Calculated properties

* BaMgAu2Zn2 (space group P-3m1, #164), on the lattice of BaMgAu2Al2: r²SCAN average nearest-neighbour interatomic distance 2.829 angstrom, mean bond length between the Zn site and its 7 nearest neighbours 2.780 angstrom
* CuPS3 (space group P42/mnm, #136), +1.2% uniaxial strain along [001]: r²SCAN (remark: without LO-TO splitting) maximum zone-center phonon frequency (no LO-TO splitting) 568 1/cm
* ZrHgSe2 (space group R-3m, #166): LDA calculated energy band gap 0.4 eV
* InAl3N2Sb2 (space group Cm): r²SCAN D_calc 4.773 g/cm³, average nearest-neighbour interatomic distance 2.163 angstrom, unit-cell parameter a 15.25 angstrom, b lattice parameter 3.081 angstrom, unit cell dimension c 7.995 angstrom, lattice parameter β (conventional cell) 120.1 degrees
* Cs2FeCdC6N6 (space group Fm-3m, #225): HSE06 calculated energy band gap 5.7 eV
* K5AuI4 (space group I4/mmm): PBEsol lowest ω_opt(Γ) (< 0 if imaginary) 15.03 1/cm, mean clamped-ion dielectric constant 3.135, long-wavelength refractive index n∞ averaged over polarisation directions 1.770, refractive index difference ne − no -0.007
* Be2SnGeBi2As2 (space group C2, #5): r²SCAN density of electronic states g(E) within roughly 0.2 eV on either side of the Fermi level 0.021 states/eV per atom
* Fr2NbSeCl5 (space group I4mm, #107), +1.5% uniaxial strain along [001]: HSE06 calculated direct band gap 2.771 eV
* Mg2ZrTiO6 (space group C2/m): rigid-ion Morse (force field) V/N 11 Å³/atom
* KTaO3 (space group Pm-3m, #221): PBEsol V/N 13 Å³/atom; vs experimental value: volume = 12.69 Å³/atom (298 K, diffraction)
* MgIn2Se4 (space group P-42m, #111): PBEsol (remark: without LO-TO splitting) maximum zone-center phonon frequency (no LO-TO splitting) 292 1/cm
* BaCu2Sn (space group R-3m), on the lattice of BaAu2Sn: WC density of electronic states g(E) within roughly 0.2 eV on either side of the Fermi level 0.334 states/eV per atom, average Fermi velocity 6.142 10⁵ m/s
* BaPbHgO2Br2 (space group Cm, #8): SevenNet-l3i5 (machine-learned potential) lowest ω_opt(Γ) (< 0 if imaginary) 38.25 1/cm
* V4SiS8 (space group F-43m, #216): PET-OMat-S (machine-learned potential) (remark: without LO-TO splitting) maximum zone-center phonon frequency (no LO-TO splitting) 456 1/cm
* CoFePt2 (space group I-4m2, #119): r²SCAN (remark: not the ground state) calculated energy band gap 0.0 eV
* GaAl3PSb3 (space group R3m): PBEsol+D3(BJ) V/N 26 Å³/atom
* LaZrCo2Pb2 (space group P-3m1, #164): HSEsol (remark: without LO-TO splitting) maximum zone-center phonon frequency (no LO-TO splitting) 231 1/cm
* Na4ZnP2 (space group R-3m, #166): PBEsol V/N 25 Å³/atom
* CuPd2In3 (space group P-3m1, #164): PBEsol bulk elastic modulus 120 GPa
* OsGaCl6 (space group R-3m, #166): MVS (remark: not the ground state) maximum local spin moment 0.821 μ_B
* ZrSi5N8 (space group R-3m, #166): r²SCAN lowest ω_opt(Γ) (< 0 if imaginary) 107.8 1/cm, lattice thermal conductivity at 300 K, averaged over x, y and z 8.361 W/m-K, 300 K lattice thermal conductivity (LTC) transverse to the c axis 7.613 W/m-K, c-axis lattice thermal conductivity at 300 K 9.855 W/m-K, directionally averaged lattice thermal conductivity at 300 K without isotope scattering 8.466 W/m-K
* CV2 (space group P-3m1), -1.2% uniaxial strain along [11-20]: HISS density of electronic states g(E) within roughly 0.2 eV on either side of the Fermi level 0.202 states/eV per atom, strain energy Es -2.260 meV atom⁻¹, longitudinal stress in uniaxial tension (+) or compression (−) -1.777 GPa
* SrHOI (space group P63mc, #186), -1% biaxial strain in the (0001) plane: r²SCAN static εr 7
* NiY2GeO6 (space group R-3): PET-OMat-S (machine-learned potential) bulk elastic modulus 130 GPa